| compound | space group | case | functional | remark | result | lab value |
|---|---|---|---|---|---|---|
| Co₃Fe | Pm-3m | - | SCAN | doubtful | Fermi-surface average of vF 4.756 10⁵ m/s | - |
| ordered Ga₀.₅Al₀.₅P | P3m1 | - | PBEsol | - | elastic-constant Debye temperature TD 465.4 K | - |
| Al₆NbTi | C2/m | - | PET-OMat-S (machine-learned potential) | - | GH 85.60 GPa; Young's modulus (Voigt–Reuss–Hill average) 205.6 GPa | - |
| ordered ZrGe₀.₅Si₀.₅O₄ | I-4 | under biaxial strain of -3% in the (001) plane, other dimensions fixed | HSE06@PBE | - | computed E_gap 6.56 eV | - |
| titania (TiO₂) | P3₂21 | +1.6% [1-100] uniaxial strain | Buckingham (force field) | - | volume 21.5 Å³/atom | unstrained TiO2 (P42/mnm): volume = 10.41 Å³/atom (diffraction) |
| SbScSe₂Te | - | sheet | HSEsol | - | computed E_gap 1.56 eV | - |
| Ge₃HfO₈ | Cm | - | MACE-MPA-0+D3(BJ) (machine-learned potential) | - | E_form -2.20 eV per atom | - |
| NiPdSi | F-43m | - | r²SCAN | - | volume 14.3 Å³/atom | - |
| ordered W₀.₅Mo₀.₅S₀.₅Te₁.₅ | Imm2 | - | LDA | - | computed minimum direct energy gap 0.478 eV | - |
| ordered MoSe₀.₅Te₁.₅ | P3m1 | -1.6% [0001] uniaxial strain | LDA | - | computed E_gap 0.45 eV | - |
| Mg3FeB8 | Cmmm | +1.5% biaxial strain in the (001) plane, other dimensions held | r²SCAN | doubtful | energy difference ΔE with respect to the unstrained lattice 5.081 meV/atom; mean in-plane stress σ∥ (positive = tensile) 5.927 GPa | - |
| palladosilicide (palladium silicide) | - | biaxial ε∥ = -1%, (0001) plane | LDA | - | unit-cell parameter a 6.351 angstrom; lattice parameter c 3.482 angstrom; volumetric mass density 9.868 g/cm^3; avg. NN distance rNN 2.419 angstrom; shortest Si nearest-neighbour distance 2.368 angstrom; maximum distance from Si to its first-shell neighbors 2.616 angstrom | unstrained Pd2Si (Fe2P type, P-62m): a = 6.528, c = 3.437 Å, density = 9.589 g/cm³ (X-ray density) |